{"compound": "tetradymite (Bi2Te2S)", "space_group": "R-3m", "method": "TM", "calculated smallest direct gap [eV]": 0.432, "experiment": "band gap = 0.22 eV (polycrystal, from the Seebeck coefficient against temperature)"}
{"compound": "CaZn4SeTe4", "space_group": "Imm2", "method": "DD-RSH-CAM", "calculated smallest direct gap [eV]": 2.422}
{"compound": "Be2SnPbP4", "space_group": "I-4", "method": "DFT (LDA)", "calculated smallest direct gap [eV]": 0.493}
{"compound": "cubic BeTe", "space_group": "F-43m", "system": "+1.12% shear, axes [110] and [001]", "method": "r²SCAN0", "calculated smallest direct gap [eV]": 5.285, "experiment": "unstrained BeTe (F-43m): smallest direct gap = 4.1 eV (298 K)"}
{"compound": "tetragonal La2MgSiO6", "space_group": "I4/m", "method": "DSH", "calculated smallest direct gap [eV]": 6.072}
{"compound": "orthorhombic Pb4Se2STe", "space_group": "Cmmm", "method": "rSCAN", "calculated smallest direct gap [eV]": 0.573}
{"compound": "monoclinic SnSH2", "space_group": "Cm", "system": "constrained to the GeSH2 lattice", "method": "hybrid DFT (HSE06)", "calculated smallest direct gap [eV]": 2.998}
{"compound": "monoclinic Ga2ZnSrO5", "space_group": "C2", "method": "evGW@r²SCAN", "calculated smallest direct gap [eV]": 4.452}
{"compound": "orthorhombic SnZnAg2S2Te2", "space_group": "Fmm2", "method": "hybrid DFT (HSE06)", "calculated smallest direct gap [eV]": 0.359}
{"compound": "tetragonal Rb2Ca2SbBi", "space_group": "P4mm", "system": "-1.5% [100] uniaxial strain", "method": "hybrid DFT (HSE06)", "calculated smallest direct gap [eV]": 1.834}
{"compound": "rhombohedral AlSc3N4", "space_group": "R-3m", "system": "under biaxial strain of +2% in the (0001) plane, other dimensions fixed", "method": "DFT (r2SCAN)", "calculated smallest direct gap [eV]": 1.974}
{"compound": "rhombohedral CdHg3Se2Te2", "space_group": "R3m", "system": "constrained to the Hg3ZnSe2Te2 lattice", "method": "HSE12", "calculated smallest direct gap [eV]": 0.194}
{"compound": "monoclinic Hg2MgS3", "space_group": "Cc", "system": "+1.2% [010] uniaxial strain", "method": "hybrid DFT (HSE06)", "calculated smallest direct gap [eV]": 1.580, "energy relative to the unstrained cell [meV/atom]": 0.588, "uniaxial stress, positive in tension [GPa]": 0.636}
{"compound": "orthorhombic Cd3BeTe4", "space_group": "Amm2", "method": "DD-RSH-CAM", "calculated smallest direct gap [eV]": 2.068}
{"compound": "β-Ga2O3", "system": "+2% uniaxial deformation along [010], cell otherwise fixed", "method": "GW (G0W0@r²SCAN)", "calculated smallest direct gap [eV]": 4.335, "experiment": "unstrained Ga2O3 (β, C2/m): smallest direct gap = 4.9 eV (ARPES)"}
{"compound": "trigonal Mg2STe", "space_group": "P3m1", "system": "-2% [0001] uniaxial strain", "method": "DFT (LDA)", "calculated smallest direct gap [eV]": 1.535}
{"compound": "tetragonal GaTlLi2Te4", "space_group": "I-4", "method": "DFT (LDA)", "calculated smallest direct gap [eV]": 0.965}
{"compound": "gamma-CuBr", "space_group": "F-43m", "method": "HSEsol", "calculated smallest direct gap [eV]": 2.049, "experiment": "band gap = 2.94 eV (cubic, 293 K)"}
{"compound": "tetragonal NaN3", "space_group": "I4/mcm", "method": "DD-RSH-CAM", "calculated smallest direct gap [eV]": 7.073}
{"compound": "monoclinic RbSbO2", "space_group": "C2/c", "system": "constrained to the CsSbO2 lattice", "method": "hybrid DFT (HSE06)", "calculated smallest direct gap [eV]": 3.286}
{"compound": "monoclinic Mg3CaSe4", "space_group": "Cm", "system": "-1.2% [010] uniaxial strain", "method": "DFT (PBEsol)", "calculated smallest direct gap [eV]": 2.454}
{"compound": "tetragonal Cd2Be2STe3", "space_group": "P-4m2", "system": "constrained to the Be2Zn2STe3 lattice", "method": "DFT (r2SCAN)", "calculated smallest direct gap [eV]": 1.456}
{"compound": "rhombohedral BiInLu2O6", "space_group": "R3", "method": "hybrid DFT (HSE06)", "calculated smallest direct gap [eV]": 3.692, "hole mass (harmonic mean over directions) [m_e]": 2.539}
{"compound": "cubic SnCaNaK", "space_group": "F-43m", "method": "DFT (PBEsol)", "calculated smallest direct gap [eV]": 1.050}